Calculated properties

Q: What does HSE06 give for HfLi2N2 [P-3m1]?
A: The calculated direct band gap is 3.917 eV.

Task: estimate the HSE06 result for ZrHf2N [Cmmm] (+2.4% uniaxial strain along [010], other dimensions held).
Answer: lowest zone-center optical phonon frequency (negative if imaginary) 98.50 1/cm

Q: What does r²SCAN give for antiperovskite Li3SH?
A: The formation energy from the elements is -1.07 eV atom⁻¹.

Task: estimate the SOGGA result for CdMgSe2 [Cm].
Answer: frequency of the highest optical mode at Γ in the computed cell 292.2 1/cm and formation energy referenced to the F-43m phases of CdSe and MgSe 1.608 meV atom⁻¹

Task: estimate the WC result for calcium gallate [Fd-3m].
Answer: mean atomic volume 11.8 A^3/atom
Measurements on CaGa2O4 (P21/c) find a volume of 13.29 Å³/atom (diffraction).

Task: estimate the PBEsol result for Cu3S2 [R32] (remark: doubtful: the average over energy may be far from the value at the Fermi level itself, and can even change the other way).
Answer: average DOS within approximately ±0.2 eV of the Fermi level 1.002 states/eV per atom

Task: estimate the MACE-MPA-0 (machine-learned potential) result for Sn2Pd [Fm-3m].
Answer: compression modulus 72 GPa

Q: What does B1WC give for ZnHg3STe3 [R3m]?
A: The calculated energy band gap is 0.00 eV.

Q: What does DD-RSH-CAM give for GaIn3Te2SeS [Cm]?
A: The calculated direct band gap is 1.495 eV.

Task: estimate the r²SCAN result for Zn5HgS6 [P3m1].
Answer: conduction-band effective mass 0.20 m0

Q: What does HSE06 give for In4AuAgNi2Cu2 [Cm]?
A: The calculated energy band gap is 0.00 eV.

Task: estimate the HSE06 result for Zr2HfY [Cmmm].
Answer: calculated energy band gap 0.00 eV

Q: What does HSE03 give for RhSb [P213]?
A: The calculated energy band gap is 0.00 eV.

Task: estimate the r²SCAN result for Fr5HCl4 [I4/m] (remark: doubtful).
Answer: harmonic mean of the directional hole effective masses 2.493 m0

Q: What does r²SCAN give for RuCu4Al5 [P4/m]?
A: The average DOS within approximately ±0.2 eV of the Fermi level is 0.200 states/eV per atom.

Task: estimate the PBEsol result for TiTaGaAl [Pmmm].
Answer: formation energy from the elements -0.34 eV atom⁻¹

Q: What does r2SCAN-L give for AlInN2 [R-3m] (at 7.5 GPa)?
A: The mean atomic volume is 10.1 A^3/atom.

Q: What does PBEsol give for tungsten(VI) oxide [P-421m] (-1.5% biaxial strain in the (001) plane)?
A: The lattice parameter a is 7.461 Å.

Task: estimate the WC result for BaSr4S5 [I4/mmm].
Answer: mean atomic volume 28.0 A^3/atom

Task: estimate the MACE-MPA-0 (machine-learned potential) result for NaLiTeO4 [I-4] (remark: doubtful: it relaxed to a cell whose proportions differ from the given one's by over 8%).
Answer: mean atomic volume 17.1 A^3/atom

Q: What does r²SCAN give for MgSe [R3m]?
A: The mean atomic volume is 26.2 A^3/atom.

Q: What does PBEsol give for SnAu5 [P-1] (remark: doubtful: the k-mesh, or the interpolation on it, may be too coarse)?
A: The lattice parameter a is 4.023 Å, the b lattice parameter is 5.141 Å and the lattice constant c is 5.967 Å.

Q: What does PBEsol give for SnAgBaNaS4 [I-4]?
A: The lowest zone-center optical phonon frequency (negative if imaginary) is 35.20 1/cm, the mean electronic dielectric constant ε_∞ is 6.061, the static refractive index n(0) averaged over directions is 2.462 and the n_e − n_o is -0.136.

Q: What does HSE06 give for TiMnCu2S2Se2 [Fmm2] (remark: not the ground state)?
A: The mean atomic volume is 21.3 A^3/atom.